We ran DFT (PBEsol) on tetragonal Eu1 Pd2 Sn2 (space group P4/nmm, #129) ((100) in-plane biaxial strain of -1.5%) and found that its largest spin moment on one atom is 6.517 μB, its energy relative to the unstrained cell is 4.567 meV/atom and its mean in-plane stress, positive in tension is -2.187 GPa. We ran DFT (PBE) on rhombohedral ordered MgGe₀.₅Si₀.₅O₃ (space group R3, #146) and found that its elastic Debye temperature is 772.8 K. We ran LDA (VWN) on BiSH (space group P4/nmm) and found that its hole mass (harmonic mean over directions) is 0.474 m_e. When orthorhombic Mo1 Si4 Ti2 Zr1 (space group Pmmm, #47) is calculated with LDA (VWN), the computed band gap is 0.0 eV. We ran DFT-LDA on trigonal Ag2 Pd1 Sn1 (space group P3m1, #156) (lattice fixed to that of Ag₂CuSn) and found that its density of states within about 0.2 eV of the Fermi level is 0.311 states/eV per atom. When wurtzite CdO (space group P6₃mc, #186) ((112̄0) in-plane biaxial strain of +2%) is calculated with DFT (PBE), the volume is 17 Å³ per atom. Experimentally, unstrained CdO (Fm-3m) has a volume of 12.95 Å³/atom (diffraction). When rhombohedral ordered GaP₀.₄As₀.₆ (space group R3m, #160) (uniaxial strain ε = +2.25% along [112̄0]) is calculated with PET-OMAD-S+D3(BJ) (machine-learned potential), the energy relative to the unstrained cell is 3.291 meV/atom and the uniaxial stress, positive in tension is 2.248 GPa. We ran AM05 on monoclinic Ba2 La1 Nb1 O6 (space group C2/m, #12) (remark: doubtful) and found that its hole mass (harmonic mean over directions) is 1.786 m_e.